* Pt2Cu5 (space group C2/c), (001) surface, 13.6 Å film: r²SCAN ⟨d$_{NN}$⟩ 2.527 angstrom, film thickness (nucleus to nucleus) 12.84 angstrom, minimum atomic pair distance r$_{min}$ 2.487 angstrom
* neptunium gold silicide NpAu$_2$Si$_2$ (space group I4/mmm), (100) surface plane, 8.3 Å film: MACE-MPA-0 (machine-learned potential) surface energy σ 1.1 J/m^2
* AlGa$_2$BAs$_4$ (space group Cm), (010) surface plane, 3.8 Å film: r2SCAN+rVV10 electron affinity χ 3.8 eV
* ZrPo (space group P63/mmc), (10-10) surface, 13.0 Å film: r²SCAN surface energy σ 0.3 J/m^2
* ZrKSe$_2$F (space group P2$_1$/m), (010) surface plane, 3.8 Å film: DFT-LDA ionization potential (IP) 6.0 eV
* intermetallic Fe$_4$CoNi$_3$ (space group I4/mmm): GGA-PBEsol M$_{tot}$ per cell 53.11 μB, maximum local spin moment 2.528 μB
* Ga$_2$ZnS$_2$Se$_2$ (space group P1): HSE hole effective mass (harmonic mean over directions) 0.443 m0
* ordered CdSe$_{0.8}$Te$_{0.2}$ (space group I-4), (100) surface plane, 9.7 Å film: r²SCAN calculated min. direct gap 1.436 eV; vs measured: CdSe0.8Te0.2 (alloy, P63mc): band gap = 1.56 eV (film, optical absorption)